Crystal  Symmetry  Case  expt.  Functional  Result
hexagonal AlIn₂Cu₃O₆  P6₃/mcm  temperature: 300, grain: 50  -  r2SCAN+U  r²SCAN+U Boltzmann transport lattice thermal conductivity κ_lat along [001] at 300 K 20.01 W/mK; proportion of r2SCAN+U κ_lat remaining with grain-boundary scattering in 50 nm grains at 300 K 35 %
LiScIrSb  F-43m  -  -  Meep, on r2SCAN with the gap of HSE06  wire-grid PER at 365 nm 41.2 dB; wire-grid transmittance T at λ = 365 nm 62 %
tetragonal Nd₂PbS₄  I4̄2d  wavelength: 193  -  HSE06 with independent particles, at long wavelengths  long-wavelength refractive index (HSE06-IPA) 2.83; long-wavelength birefringence in the independent-particle approximation with HSE06 bands 0.054
tetragonal beryllium arsenide  P4₂/nmc  -  -  DFT (r2SCAN)  modulus of rigidity 65 GPa; Young's modulus E 154 GPa
orthorhombic antimony arsenide  Pnma  -  -  DFT (r2SCAN)  modulus of rigidity 15 GPa; Young's modulus E 38 GPa
cubic AlPtNb₆  Pm3̄  -  -  DFT (r2SCAN)  ρ 9.34 g/cm^3; energy relative to competing phases 16 meV/atom; E_coh per atom 6.34 eV per atom; total density of states (TDOS) at EF 1.33 per eV per atom
AlGeO3  P63/mcm  -  -  G0W0 from r2SCAN (with r2SCAN's spin-orbit coupling added)  calculated lowest direct energy gap at the G0W0 level including spin–orbit interaction 6.33 eV; calculated G₀W₀+SOC gap difference Eg(direct) − Eg(fundamental) 0.00 eV
rhombohedral tantalum diselenide  R3̄m  -  -  optB86b-vdW  heat of formation -0.77 eV per atom
monoclinic Ga₂Ca₂TeO₈  C2/m  -  -  hybrid DFT (HSE06)  calculated smallest direct band-gap energy Eg,dir 4.40 eV; calculated E_gap with SO coupling 4.22 eV
orthorhombic indium(III) nitride  Pbam  -  InN (P63mc): volume = 15.39 Å³/atom (diffraction)  DFT (r2SCAN)  cell volume per atom 15.9 Å³ per atom
cubic V₂TiO₇  Pa3̄  -  -  DFT (r2SCAN)  cell volume per atom 15.7 Å³ per atom
monoclinic CaGe₅P₆Se₁₈  Pc  gap: HSE06, wavelength: 589, thickness: 500  -  r2SCAN+rVV10 with independent particles and HSE06's gap, at 589 nm  refractive index n at 589 nm (below the direct band gap) 3.29; optical birefringence at λ = 589 nm (provided ħω is below the direct bandgap) 0.179